| crystal | space group | system | functional | work function Φ [eV] | measured |
|---|---|---|---|---|---|
| tetragonal titanium ruthenium oxide TiRuO4 | P-421m | (100)-oriented surface, 4.7 Å film | r2SCAN+SOC | 6.42 | - |
| rhombohedral YCl (yttrium monochloride) | R-3m | 2D form, 3 layers | LDA | 5.05 | - |
| orthorhombic tin germanide SnGe2 | Imm2 | (010)-oriented surface, 19.3 Å film, hydrogen-capped | PBE+D3 | 4.04 | - |
| CoNiGeSi | Pmm2 | (110) surface, 8.9 Å film | r2SCAN | 4.84 | - |
| TiTaGe2Si2 | F222 | (110) surface, 8.5 Å film | r2SCAN | 4.17 | - |
| monoclinic cobalt silver arsenide CoAgAs4 | P21/c | (010)-oriented surface, 9.0 Å film | PBEsol | 4.66 | - |
| Ir2B3 | C2/m | (100) surface, 5.2 Å film | r2SCAN | 5.63 | - |
| orthorhombic tantalum titanium oxide TaTiO4 | Cmmm | (010)-oriented surface, 6.8 Å film | LDA | 4.45 | - |
| Au | - | (111) film, about 12 Å thick | r2SCAN | 5.16 | - |
| hexagonal intermetallic LaY | P-6m2 | (11-20)-oriented surface, 10.7 Å film | vdW-DF-C09 | 2.20 | - |
| HfZrMo2C4 | C2/m | (010) surface, 4.7 Å film | PBE | 3.86 | - |
| TaNbN2 | P-6m2 | (11-20) surface, 8.9 Å film | PBEsol | 4.05 | - |
| ScS (scandium monosulfide) | - | film with its surfaces parallel to the (110) planes, about 11 Å thick, with La for the outermost Sc | optB88-vdW | 2.86 | - |
| monoclinic ruthenium nickel silicide RuNiSi4 | C2/m | (100)-oriented surface, 12.5 Å film | r2SCAN | 5.10 | - |
| orthorhombic hafnium cobalt iridium silicide HfCoIrSi2 | Cmme | (110)-oriented surface, 7.1 Å film | PBEsol | 4.78 | - |
| fcc copper | - | (110)-oriented surface, 3.8 Å film | PBEsol | 4.54 | work function 4.48 eV (single crystal, (110) face, photoelectric yield) |